First-principles data

We ran rVV10 on tetragonal Mn₂AlGa (P4/mmm) and found that its magnetic moment is 1.2 Bohr magnetons per atom.
When tetragonal Nd₂InAl (P4/mmm) is calculated with PBEsol+SOC, the magnetic moment is 1.8 Bohr magnetons per atom.
We ran HSE06 on orthorhombic Sn₂MoWO₈ (Imm2) (m/n superlattice, m = 1, n = 1) and found that its magnetic moment is 0.3 Bohr magnetons per atom.
When tetragonal CaMnO₂ (P4/mmm) (m/n superlattice, m = 1, n = 1) is calculated with PBEsol (remark: not the ground state), the magnetic moment is 1.2 Bohr magnetons per atom.
When orthorhombic Lu₂MnNi₂ (Immm) is calculated with PBEsol, the magnetic moment is 0.6 Bohr magnetons per atom.
When KEuO2 (R-3m) is calculated with r2SCAN, the magnetic moment is 1.5 Bohr magnetons per atom.
When triclinic CoIrNiPtCu₆ (P1) (m/n superlattice, m = 2, n = 2) is calculated with PBEsol, the magnetic moment is 0.2 Bohr magnetons per atom.
We ran PBEsol on Mn2Pd4SiGe (C2/m) (2 + 2 superlattice) and found that its magnetic moment is 1.0 Bohr magnetons per atom.
We ran r²SCAN+D3(BJ) on 1T-vanadium ditelluride and found that its magnetic moment is 0.4 Bohr magnetons per atom.
We ran r²SCAN+D3(BJ) on hexagonal MnCrS₄ (P-6m2) (m/n superlattice, m = 1, n = 1) and found that its magnetic moment is 0.4 Bohr magnetons per atom.
We ran r2SCAN on monoclinic NbMoIr₂Co₄ (C2) (m/n superlattice, m = 2, n = 2) and found that its magnetic moment is 0.4 Bohr magnetons per atom.
We ran PBEsol on tetragonal MnCo₂Al₂Ga₂ (P4mm) (m/n superlattice, m = 1, n = 1) and found that its magnetic moment is 0.2 Bohr magnetons per atom.
We ran PBEsol+SOC on tetragonal NdPt₂SiGe (I4mm) (m/n superlattice, m = 1, n = 1) and found that its magnetic moment is 0.7 Bohr magnetons per atom.
We ran WC on Fe2PtPdGe2 (P4mm) and found that its magnetic moment is 0.6 Bohr magnetons per atom.
When tetragonal Ir₄Co₃Ni₃ (P4/mmm) (m/n superlattice, m = 1, n = 1) is calculated with r2SCAN (remark: doubtful), the magnetic moment is 0.8 Bohr magnetons per atom.
We ran PBEsol on L10 CoNi (P4/mmm) (1 + 1 superlattice) and found that its magnetic moment is 1.1 Bohr magnetons per atom. Experimentally, CoNi (Fm-3m) has a saturation moment per atom of 1.2 μB (extrapolated to 0 K and infinite field, magnetic induction).
We ran PBEsol on tetragonal FeCoNi₂ (P4/mmm) and found that its magnetic moment is 1.4 Bohr magnetons per atom.
When IrCo2Ni2 (P4/n) (2 + 2 superlattice) is calculated with PBEsol (remark: doubtful), the magnetic moment is 0.7 Bohr magnetons per atom.
We ran PBEsol on monoclinic CsGdSeS (P2/m) (m/n superlattice, m = 1, n = 1) and found that its magnetic moment is 1.8 Bohr magnetons per atom.
We ran HLE17 on tetragonal Fe₆ScAlN (P4mm) (m/n superlattice, m = 1, n = 1) and found that its magnetic moment is 1.4 Bohr magnetons per atom.
When cubic MnRhCoGa (F-43m) is calculated with PBEsol, the magnetic moment is 1.0 Bohr magnetons per atom. Measurements on MnRhCoGa (alloy, Fm-3m) find a saturation moment per atom of 0.8475 μB (5 K, SQUID magnetometry).
We ran BEEF-vdW on orthorhombic La₂MnRh₂ (Immm) and found that its magnetic moment is 0.7 Bohr magnetons per atom.
When β-NiMn is calculated with HSE06, the magnetic moment is 2.5 Bohr magnetons per atom.
When orthorhombic dimanganese nitride (Mn₂N) (Pnnm) is calculated with optB86b-vdW, the magnetic moment is 1.2 Bohr magnetons per atom.